crystal, symmetry, case, measured, theory, remark, result
ZrRuSi, P-62m, +3% uniaxial strain along [11-20], -, DFT (r2SCAN), -, refractive index at 193 nm 1.883; extinction coefficient at 193 nm 1.825
Hg3Zn3Se4Te2, P3m1, -4.5% [0001] uniaxial strain, -, DFT (PBEsol), -, "energy relative to the unstrained cell 12.39 meV/atom; uniaxial stress, positive in tension -3.024 GPa"
CoNiAl, I4mm, -, -, DFT (PBEsol), -, bulk modulus 186 GPa
Ta5Co4Mo, P4/mmm, -, -, DFT (PBEsol), -, calculated band gap 0.00 eV
CaMgO2, Pmmn, -, -, revTPSS, -, mean electron effective mass 0.36 electron masses
TiBi2FeO6, R-3, biaxially strained by +3% in the (0001) plane, -, DFT (r2SCAN), -, volume 13.0 Å³ per atom
Co2PtNi, Amm2, -, -, SevenNet-l3i5 (machine-learned potential), -, shear modulus (Hill average) 58.75 GPa; Young's modulus (Hill average) 161.9 GPa; Poisson's ratio (Hill average) 0.378; longitudinal speed of sound in a polycrystal 4.853 km/s; transverse speed of sound in a polycrystal 2.152 km/s; elastic Debye temperature 314.4 K
GaIn5As3Sb3, Pmm2, -, -, DFT (PBEsol), -, formation energy -0.13 eV per atom
Rb2PdH6, Fm-3m, "under biaxial strain of +1% in the (001) plane, other dimensions fixed", -, MGGAC, doubtful, mean electron effective mass 0.73 electron masses
CuAgCdGeSe2Te2, P1, -2% [010] uniaxial strain, -, DFT (r2SCAN), -, lattice constant a 6.134 Å; lattice constant b 5.984 Å; lattice constant c 7.258 Å; density 5.853 g/cm³; mean distance to the nearest neighbour 2.510 Å; shortest distance from Ag to its first shell of neighbours 2.620 Å
CaMnWO6, P312, -, -, BEEF-vdW, -, volume 12.8 Å³ per atom
Hf4Co2Cu, R-3m, -, -, DFT-LDA, -, density of states within about 0.2 eV of the Fermi level 1.032 states/eV per atom
DyFe3B2, P6/mmm, -, -, PBEsol+SOC, -, "largest spin moment on one atom 4.601 μB; largest orbital moment on one atom, in size 2.317 μB"
Sc3Pt2In, P4/mmm, -, -, hybrid DFT (HSE06), -, density of states within about 0.2 eV of the Fermi level 0.371 states/eV per atom
Hf3Ga2, P4/mbm, +2% biaxial strain in the (001) plane, -, HISS, -, volume 19.2 Å³ per atom
Ti2HfS4Se2, Cm, -, -, rev-vdW-DF2, -, volume 20.8 Å³ per atom
MnPd, P4/mmm, -, "a = 2.877, c = 3.585 Å (diffraction)", DFT (PBEsol), -, lattice constant a 2.773 Å; lattice constant c 3.627 Å; density 9.609 g/cm³; mean distance to the nearest neighbour 2.671 Å
CsCl-type neptunium monoselenide, -, -, -, MACE-MPA-0 (machine-learned potential), -, shear modulus (Hill average) 34.47 GPa; Young's modulus (Hill average) 91.63 GPa; elastic constant C11 142.3 GPa; elastic constant C12 62.88 GPa; elastic constant C44 31.35 GPa; Poisson's ratio (Hill average) 0.329
BeHgMgS3, Imm2, -, -, DFT (PBEsol), -, onset of strong absorption (10 per μm) 2.612 eV; reflectance at 589 nm 23.41 %; refractive index at 589 nm 2.866; extinction coefficient at 589 nm 0.141; refractive index at 193 nm 2.465; extinction coefficient at 193 nm 1.854
RhCu3Al3, R3m, -, -, DFT (r2SCAN), -, volume 13.5 Å³ per atom
Cs2Rb2HgSb2, R-3m, -, -, DFT (PBEsol), -, elastic constant C13 6.54 GPa; elastic constant C33 28.87 GPa; elastic constant C44 2.46 GPa; Poisson's ratio (Hill average) 0.326; longitudinal speed of sound in a polycrystal 2.070 km/s; transverse speed of sound in a polycrystal 1.052 km/s
2H-YCuO2, -, biaxially strained by -1.2% in the (10-10) plane, -, DFT (PBEsol), -, volume 14.8 Å³ per atom
Co2LiSi, Fm-3m, on the lattice of Co2FeSi, -, DFT-LDA, -, elastic constant C44 117.1 GPa; largest spin moment on one atom 0.000 μB; Poisson's ratio (Hill average) 0.205; longitudinal speed of sound in a polycrystal 6.830 km/s; transverse speed of sound in a polycrystal 4.160 km/s; elastic Debye temperature 628.9 K
SbNiF6, R-3, at 4.5 GPa, -, DFT (r2SCAN), -, lattice constant a 4.874 Å; lattice constant c 14.09 Å; density 5.061 g/cm³; mean distance to the nearest neighbour 1.976 Å; shortest distance from Ni to its first shell of neighbours 1.970 Å; longest distance from Ni to its first shell of neighbours 1.970 Å
TiNb5Ga2C2, Amm2, -, -, MACE-MPA-0 (machine-learned potential), -, formation energy -0.55 eV per atom
Pb7SnSe8, Fm-3m, biaxially strained by -0.5% in the (001) plane, -, DFT (PBEsol), -, "energy relative to the unstrained cell 0.708 meV/atom; mean in-plane stress, positive in tension -0.774 GPa"
Ti2Ni3, Cmcm, "+3% uniaxial strain along [100], other dimensions held", -, DFT (r2SCAN), -, "density of states within about 0.2 eV of the Fermi level 0.706 states/eV per atom; energy relative to the unstrained cell 8.884 meV/atom; uniaxial stress, positive in tension 7.856 GPa"
Fe3Cu4, R3, biaxially strained by +3% in the (10-10) plane, -, DFT (r2SCAN), -, net magnetic moment 1.23 μB per atom
LiBi, Pm-3m, -, -, DFT (r2SCAN), -, volume 23.3 Å³ per atom
HfZr2Ni4Ge2Si2, Immm, -, -, HSEsol, -, calculated band gap 0.00 eV
Co3AgCu4In4, P3m1, -, -, PET-OMat-S (machine-learned potential), -, lowest optical phonon at the zone centre (negative if imaginary) 30.54 cm⁻¹
MgPb5Se6, R32, -, -, DFT (PBEsol), -, median energy of the optical transitions 3.137 eV